{"compound": "BiPtRhLi", "space_group": "F-43m", "method": "rSCAN", "remark": "doubtful: the average over energy may be far from the value at the Fermi level itself, and can even change the other way", "density of states N(E) averaged over approximately EF ± 0.2 eV [states/eV per atom]": 0.871}
{"compound": "VSnS4", "space_group": "P-3m1", "system": "+0.5% uniaxial strain along [1-100]", "method": "optB88-vdW", "density of states N(E) averaged over approximately EF ± 0.2 eV [states/eV per atom]": 0.332, "spin polarization P close to the Fermi level [%]": 89.48, "largest local magnetic moment (spin contribution) [μB]": 1.208}
{"compound": "HgCdSe2", "space_group": "P3m1", "system": "biaxially strained by +1% in the (0001) plane", "method": "Stillinger-Weber (force field)", "atomic volume [Å3/atom]": 28.3}
{"compound": "MgBa2Cl4I2", "space_group": "I4/mmm", "method": "DFT (LDA)", "electron effective mass [mₑ]": 0.41}
{"compound": "Au3Bi3In2Sn", "space_group": "P3m1", "system": "+3% biaxial strain in the (0001) plane, other dimensions held", "method": "DFT-PBE", "density of states N(E) averaged over approximately EF ± 0.2 eV [states/eV per atom]": 0.485, "average of the two in-plane principal stresses (tension taken as positive) [GPa]": 3.247}
{"compound": "NbPI", "space_group": "P3m1", "method": "DFT (LDA)", "density of states N(E) averaged over approximately EF ± 0.2 eV [states/eV per atom]": 1.009, "Fermi-surface average of vF [10⁵ m/s]": 2.986}
{"compound": "Ga3Al3P5As", "space_group": "Pmm2", "method": "GFN1-xTB (tight binding)", "atomic volume [Å3/atom]": 22.0}
{"compound": "Ru6NbTa", "space_group": "P4/mmm", "system": "biaxially strained by -1.6% in the (001) plane", "method": "PET-MAD-S 1.6 (machine-learned potential)", "total energy per atom referenced to zero strain [meV per atom]": 4.267, "average of the two in-plane principal stresses (tension taken as positive) [GPa]": -2.944}
{"compound": "ZrSi3O8", "space_group": "P-4m2", "method": "rSCAN", "theoretical minimum direct band gap [eV]": 5.222}
{"compound": "Na2CrV2O8", "space_group": "Pba2", "method": "PBE+U", "magnetization M [μB per atom]": 0.15}
{"compound": "cubic TaKO3", "system": "-3% biaxial (001) strain at constant perpendicular cell length", "measured": "unstrained TaKO3 (Pm-3m): smallest direct gap 4.35 eV (single crystal, spectroscopic ellipsometry)", "method": "DFT-PBE", "theoretical minimum direct band gap [eV]": 2.801}
{"compound": "OsCoO4", "space_group": "C2/m", "method": "DFT-r2SCAN", "largest local magnetic moment (spin contribution) [μB]": 2.600}